DFT-HSE06 run on Li₂AgBiCl₆ (space group R3) finished: computed bandgap = 4.22 eV
optPBE-vdW run on orthorhombic CuTe finished: volume per atom = 24.2 A^3/atom [expt.: volume = 21.37 Å³/atom (diffraction)]
PET-OMat-S (machine-learned potential) run on MgPrZn (space group P6̄2m) finished: volume per atom = 24.8 A^3/atom
r²SCAN+rVV10 run on ScGeSbS₄ (space group R3m) finished: computed lowest direct bandgap = 0.698 eV
DFT-PBEsol run on AlInGa4PAs5 (space group Pmm2) finished: bulk modulus B = 69 GPa
DFT-PBEsol run on Li₃SbTe₄ (space group I4̄2m) finished: lowest optical-branch frequency at the BZ center (negative for an imaginary mode) = 13.57 cm^-1
DFT-PBEsol run on Cs₃Rb₂CuSb₂ (space group R3̄m) (remark: without LO-TO splitting) finished: highest optical phonon frequency at Γ = 235 cm^-1
SCAN+rVV10 run on TaNi6Ga (space group P-6m2) finished: volume per atom = 11.3 A^3/atom
rVV10 run on PbBrI (space group P2₁/m), under biaxial strain of -2% in the (100) plane finished: volume per atom = 39.1 A^3/atom
DFT (LDA) run on MoNbW₂C₂ (space group Pm) (remark: doubtful: it includes the strain energy of another functional's geometry) finished: E_f = -0.23 eV per atom
HSE06+D3(BJ) run on InSb₃SeTe₅ (space group R3m), same cell size and shape as BiSb₃SeTe₅ finished: computed bandgap = 0.54 eV
DFT-PBEsol run on Ga₄Sb₃P (space group P4̄3m) finished: lowest optical-branch frequency at the BZ center (negative for an imaginary mode) = 56.22 cm^-1